{"compound": "Ga2PAs", "space_group": "Pmc21", "method": "DFT (r2SCAN)", "calculated E_g [eV]": 1.36, "experiment": "Ga2PAs (alloy, F-43m): band gap 2.0 eV (300 K)"}
{"compound": "HfSn3S3Se5", "space_group": "P3m1", "method": "r2SCAN+rVV10", "enthalpy of formation [eV atom⁻¹]": -0.79}
{"compound": "In2Al2As3Sb", "space_group": "R3m", "system": "+1% uniaxial strain along [1-100]", "method": "DFT (PBEsol)", "E_strained − E_unstrained [meV atom⁻¹]": 0.476, "uniaxial tensile stress (negative in compression) [GPa]": 0.642}
{"compound": "Sc4Sb2AsTe", "space_group": "Cmmm", "system": "same cell size and shape as Sc4Bi2AsTe", "method": "DFT (r2SCAN)", "lowest Γ-point phonon frequency excluding acoustic modes (imaginary reported as negative) [cm-1]": 76.53}
{"compound": "Mg4GeSiO8", "space_group": "P3m1", "method": "DFT (PBEsol)", "zero-frequency electronic refractive index (directional average)": 1.747, "birefringence n_∥ − n_⊥ relative to the optic axis": 0.048}
{"compound": "K2La2SSe3", "space_group": "P3m1", "method": "hybrid DFT (HSE06)", "enthalpy of formation [eV atom⁻¹]": -2.04}
{"compound": "Sc4Zr2ZnGaC2", "space_group": "I4/mmm", "method": "HSE03", "incompressibility [GPa]": 118}
{"compound": "TiAl", "space_group": "Fd-3m", "method": "DFT (r2SCAN)", "electronic density of states near the Fermi level (within about 0.2 eV) [states/eV per atom]": 0.898, "mean Fermi velocity ⟨v_F⟩ [10⁵ m/s]": 3.327, "spin polarization near the Fermi level [%]": -25.67, "highest spin magnetic moment among all atomic sites [μB]": 1.093}